hybrid DFT (HSE06) gives silver thioarsenate (Ag₃AsS₄) [Pmn2₁, no. 31] a theoretical VBM–CBM gap of 1.65 eV.
hybrid DFT (HSE06) predicts that WSe2 [R3m] (on the lattice of WS2) has a theoretical VBM–CBM gap of 1.21 eV. Measurements on unstrained WSe2 (2H) find a band gap of 1.2 eV (indirect, bulk, approximate).
hybrid DFT (HSE06) predicts that Ba₂LaZrO₆ [C2/m, no. 12] (at 4 GPa) has a theoretical VBM–CBM gap of 0.00 eV.
DFT-LDA predicts that ordered Mg₀.₅Zn₀.₅O [P3̄m1, no. 164] has a theoretical VBM–CBM gap of 2.36 eV. Experimentally, Mg0.5Zn0.5O (alloy, P63mc) has a band gap of 4.5 eV (film).